First-principles data

alpha-BeSO4 ((001) biaxial strain, ε = -1.2%) was studied in PBEsol, where its volume equals 11.6 Å³ per atom. In the lab, unstrained BeSO4 (I-4) shows a volume of 11.59 Å³/atom (diffraction).

zinc-blende ZnS (F-43m) (at 1.5 GPa) was studied in PET-OMAD-S+D3(BJ) (machine-learned potential), where its volume equals 18.4 Å³ per atom. As measured, ZnS (F-43m) at ambient pressure has a volume of 19.84 Å³/atom (diffraction).

CaCdO2 (P4/mmm) was studied in PBE, where its volume equals 13.8 Å³ per atom.

Within PET-OMAD-S (machine-learned potential), CuAuSn (I4/mmm) is found to have a volume of 17.7 Å³ per atom.

Within revTPSS, zinc-blende AlAs (F-43m) is found to have a volume of 23.0 Å³ per atom. In experiments on it, the volume is 22.67 Å³/atom (diffraction).

Within LDA, CdZn2SeTe2 (I-4m2) is found to have a volume of 26.7 Å³ per atom.

Within r²SCAN, rock-salt YSe (Fm-3m) (-2% biaxial strain in the (001) plane) is found to have a volume of 23.0 Å³ per atom. Experimentally, unstrained YSe (Fm-3m) has a volume of 23.76 Å³/atom (diffraction).

Within LDA, MgZnO2 (P3m1) is found to have a volume of 11.6 Å³ per atom.